[GFN1-xTB (tight binding)] WMo3S8 (space group Imm2, No. 44) (remark: doubtful: it relaxed to a cell whose proportions differ from the given one's by over 8%): electron effective mass m* = 0.83 m₀
[PBEsol] LiScS2 (space group R-3m): Voigt–Reuss–Hill shear modulus = 40.06 GPa, Young's modulus E in the Hill approximation = 98.21 GPa, stiffness matrix element C11 = 137.9 GPa, stiffness matrix element C12 = 34.40 GPa, stiffness matrix element C13 = 27.71 GPa
[MACE-MPA-0 (machine-learned potential)] SrCaZr2O6 (space group P4/mmm, No. 123) (remark: without LO-TO splitting): highest phonon wavenumber at q = 0 (without LO–TO splitting) = 798 cm⁻¹
[PET-OMat-S (machine-learned potential)] Hf2ZrMoO8 (space group Amm2) (remark: without LO-TO splitting): highest phonon wavenumber at q = 0 (without LO–TO splitting) = 651 cm⁻¹
[PBE] V2O5, 2D form, isotropic in-plane strain of +1.5%: ⟨d_NN⟩ = 1.710 Å, z_max − z_min of the atomic positions = 6.989 Å, minimum first-shell coordination distance d_min of V = 1.575 Å
[revPBE] SnGeS2 (space group Cm, No. 8): formation energy per atom = -0.3 eV/atom
[r²SCAN] rock-salt LaAs (space group Fm-3m, No. 225), (001)-plane biaxial strain: -3.6%: V/N = 28 Å^3/atom; vs measured: unstrained LaAs (Fm-3m): volume 28.72 Å³/atom (diffraction)
[LDA] B2 CoFe (space group Pm-3m), +2.4% uniaxial strain along [001], other dimensions held: magnetization M = 2.2 μB per atom; vs measured: CoFe (Pm-3m): net moment 2.42 μB/atom (at room temperature, by vibrating sample magnetometry, on an annealed powder)